HfTa2Nb4N7 (space group Cm), -0.5% biaxial strain in the (001) plane by PBE → density of states N(E) averaged over approximately E_F ± 0.4 eV 0.363 states/eV per atom, strain energy E_s 0.943 meV/atom, average in-plane stress (σ_xx + σ_yy)/2 (tensile > 0) -2.494 GPa
VTaN2 (space group P-6, no. 174), at 3 GPa by LDA → density of states N(E) averaged over approximately E_F ± 0.4 eV 0.217 states/eV per atom
Ga2Pd2TaSc (space group Pmc21, no. 26) by PBEsol → density of states N(E) averaged over approximately E_F ± 0.4 eV 0.678 states/eV per atom
Ta4WTi2C7 (space group Cm) by r2SCAN (remark: doubtful: the average over energy may be far from the value at the Fermi level itself, and can even change the other way) → density of states N(E) averaged over approximately E_F ± 0.4 eV 0.297 states/eV per atom
CuInO (space group Aem2, no. 39), uniaxially strained by -1.5% along [100], zero transverse strain by r2SCAN → density of states N(E) averaged over approximately E_F ± 0.4 eV 0.160 states/eV per atom
ordered Zr0.25Ti0.75Si2 (space group Amm2, no. 38), uniaxially strained by +1.6% along [010], zero transverse strain by r2SCAN → density of states N(E) averaged over approximately E_F ± 0.4 eV 0.277 states/eV per atom, strain energy E_s 2.986 meV/atom, uniaxial tensile stress (negative in compression) 4.239 GPa
Ge2InGa3S8 (space group C222), on the lattice of Ge2BiGa3S8 by RPBE → density of states N(E) averaged over approximately E_F ± 0.4 eV 0.231 states/eV per atom
Ga4B2N3Sb3 (space group Cm, no. 8) by r2SCAN (remark: doubtful) → density of states N(E) averaged over approximately E_F ± 0.4 eV 0.234 states/eV per atom
simple cubic Sn by TPSS → density of states N(E) averaged over approximately E_F ± 0.4 eV 0.549 states/eV per atom
AlB5N4P2 (space group P3m1, no. 156) by LDA → density of states N(E) averaged over approximately E_F ± 0.4 eV 0.141 states/eV per atom
Ta3CN2 (space group Imm2, no. 44), +2.25% shear, axes [001] and [100] by PBE → density of states N(E) averaged over approximately E_F ± 0.4 eV 0.229 states/eV per atom
ReMoS3Se (space group P-6m2, no. 187), +1% biaxial strain parallel to (0001) by PBE+D3(BJ) → density of states N(E) averaged over approximately E_F ± 0.4 eV 0.428 states/eV per atom, strain energy E_s 2.352 meV/atom, average in-plane stress (σ_xx + σ_yy)/2 (tensile > 0) 1.965 GPa
Co8Nb2TaTi (space group R3m, no. 160) by TPSS → density of states N(E) averaged over approximately E_F ± 0.4 eV 1.427 states/eV per atom
FeGe2 (space group Fmmm, no. 69) by PBE → density of states N(E) averaged over approximately E_F ± 0.4 eV 0.457 states/eV per atom, maximum local spin moment 1.309 μB [experiment: FeGe2 (I4/mcm): ordered moment = 1.2 μB (for Fe)]
Mn5NiO8 (space group R-3m) by PBEsol (remark: not the ground state; doubtful: the cells may be in different spin or electronic states, so their differences needn't come from the stated change) → density of states N(E) averaged over approximately E_F ± 0.4 eV 0.471 states/eV per atom, spin polarization ratio near the Fermi energy -65.03 %, maximum local spin moment 4.271 μB
GeSi5C5Sn (space group Pm, no. 6) by LDA → density of states N(E) averaged over approximately E_F ± 0.4 eV 0.109 states/eV per atom
As2AlN3 (space group R3, no. 146) by r2SCAN → density of states N(E) averaged over approximately E_F ± 0.4 eV 0.279 states/eV per atom
V5SnN6 (space group C2/m) by LDA → density of states N(E) averaged over approximately E_F ± 0.4 eV 0.696 states/eV per atom
NiGe2 (space group Cmce, no. 64) by rVV10 → density of states N(E) averaged over approximately E_F ± 0.4 eV 0.372 states/eV per atom
W3TaC2 (space group P63/mmc, no. 194), at 12 GPa by PBEsol → density of states N(E) averaged over approximately E_F ± 0.4 eV 0.655 states/eV per atom
Hf3Nb3C2N4 (space group Cm) by optB88-vdW → density of states N(E) averaged over approximately E_F ± 0.4 eV 0.345 states/eV per atom, relative energy vs. the C2/m ordering with 50% heteroatomic pairs -4.605 meV/atom
Ga5BAsSb5 (space group Pmm2, no. 25) by LDA → density of states N(E) averaged over approximately E_F ± 0.4 eV 0.085 states/eV per atom
Co3NiSi8 (space group C2/m), +0.5% uniaxial strain along [010] by LDA → density of states N(E) averaged over approximately E_F ± 0.4 eV 0.285 states/eV per atom
Si2TaGeO8 (space group Pmm2) by PBEsol → density of states N(E) averaged over approximately E_F ± 0.4 eV 0.170 states/eV per atom
SnGeSi (space group Pmm2), +0.75% uniaxial strain along [001] by SCAN → density of states N(E) averaged over approximately E_F ± 0.4 eV 0.084 states/eV per atom, strain energy E_s 0.389 meV/atom, uniaxial tensile stress (negative in compression) 0.589 GPa
ordered Ta0.5Nb0.5P (space group P-6, no. 174) by RPBE → density of states N(E) averaged over approximately E_F ± 0.4 eV 0.408 states/eV per atom
HfZrV2Si2Ge2 (space group Pmm2), -2.25% uniaxial strain along [001], other dimensions held by PBEsol → density of states N(E) averaged over approximately E_F ± 0.4 eV 0.759 states/eV per atom, uniaxial tensile stress (negative in compression) -3.417 GPa
Zr3CN2 (space group C2/m, no. 12) by vdW-DF-cx → density of states N(E) averaged over approximately E_F ± 0.4 eV 0.292 states/eV per atom, relative energy vs. the C2/m ordering with 44% heteroatomic pairs 8.592 meV/atom
VMg14Na (space group P-6m2, no. 187), +1.6% biaxial strain parallel to (0001), zero out-of-plane strain by PBEsol → density of states N(E) averaged over approximately E_F ± 0.4 eV 0.533 states/eV per atom, spin polarization ratio near the Fermi energy 12.03 %, maximum local spin moment 2.578 μB, strain energy E_s 3.194 meV/atom, average in-plane stress (σ_xx + σ_yy)/2 (tensile > 0) 1.397 GPa
CrBaO2 (space group P4/mmm, no. 123), keeping the SrCrO2 lattice by PBE → density of states N(E) averaged over approximately E_F ± 0.4 eV 0.303 states/eV per atom, maximum local spin moment 2.984 μB
Al2FeLa3O9 (space group P4/mmm, no. 123) by PBE → density of states N(E) averaged over approximately E_F ± 0.4 eV 0.181 states/eV per atom, spin polarization ratio near the Fermi energy -57.78 %
Al12CuNiPt2 (space group P3m1, no. 156), at 20 GPa by PBEsol → density of states N(E) averaged over approximately E_F ± 0.4 eV 0.288 states/eV per atom